## ordered MgSn0.75Ge0.25As2 (P1, triclinic), uniaxial [001] strain of +2%, laterally clamped
DFT-HSE06 results
theoretical E_gap: 1.28 eV

## Mo2WPt6Cu3 (Cmmm, orthorhombic), (001) biaxial strain, ε = -2%
DFT-r2SCAN results
maximum distance from W to its first-shell neighbors: 2.742 Å
lattice strain perpendicular to the (001) planes: 2.298 %

## RuCoNiAl3 (P-3m1, trigonal), P-3m1 ordering, 100% unlike pairs
SevenNet-l3i5 (machine-learned potential) results
volume per atom: 12.4 Å^3/atom

## Au2Ag6As (Immm), on the lattice of Au2Ag6Sb
DFT-PBEsol results
remark: doubtful
density of states within about 0.2 eV of the Fermi energy: 0.331 states/eV per atom

## Nb8Ag (I4/mmm, tetragonal)
BLYP results
density of states within about 0.2 eV of the Fermi energy: 1.002 states/eV per atom

## In6WO12 (R-3), +5.4% shear strain between [1-100] and [0001]
DFT-PBEsol results
hole effective mass mh* harmonically averaged over directions: 2.542 m_e
strain-induced change in total energy: 8.559 meV/atom
shear stress σs: 4.122 GPa

## Sr3ZrTi2O9 (Cmmm, orthorhombic), at a pressure of 6 GPa
WC results
hole effective mass mh* harmonically averaged over directions: 1.262 m_e

## GdPtAl4Ge2 (R-3m)
SevenNet-l3i5 (machine-learned potential) results
incompressibility: 91 GPa

## LuFeC2 (P4/nmm)
PET-OMat-S (machine-learned potential) results
volume per atom: 10.9 Å^3/atom

## Nb6NiCu (Pm-3, cubic)
DFT-r2SCAN results
volume per atom: 16.4 Å^3/atom

## Mn2Zn5Ga (Pbam, orthorhombic)
DFT-PBEsol results
remark: without LO-TO splitting
highest optical phonon frequency at Γ: 245 cm^-1

## wurtzite ZnO (P63mc)
DFT-PBEsol results
remark: without LO-TO splitting
highest optical phonon frequency at Γ: 531 cm^-1
experiment: highest zone-centre phonon 552 cm⁻¹ (the silent B1 mode, at 10 K, by inelastic neutron scattering, on a single crystal)

## Ag15P4S16Cl3 (I-43d, cubic), +3% (110) biaxial strain, out-of-plane dimension fixed
DFT-HSE06 results
theoretical E_gap: 2.37 eV

## rock-salt SnSb
DFT-PBEsol results
isotropic aggregate VS: 2.006 km/s
elastic Debye temperature θD: 218.9 K
experiment: SnSb (rhombohedral, incommensurately modulated superlattice, R-3m): Debye temperature 208 K (calorimetric, specific heat)

## SbSO (I4/mmm, tetragonal)
DFT (LDA) results
volume per atom: 16.9 Å^3/atom

## TaRuCoGa (F-43m, cubic), (111) biaxial strain, ε = +2%
DFT-r2SCAN results
density of states within about 0.2 eV of the Fermi energy: 0.339 states/eV per atom
Fermi velocity averaged over the Fermi surface: 3.807 10⁵ m/s
electron spin polarization in an energy window around EF: 95.04 %
largest local spin magnetic moment μ_spin: 1.193 μ_B
orbital magnetic moment of the most magnetic element: 0.048 μ_B
strain-induced change in total energy: 14.40 meV/atom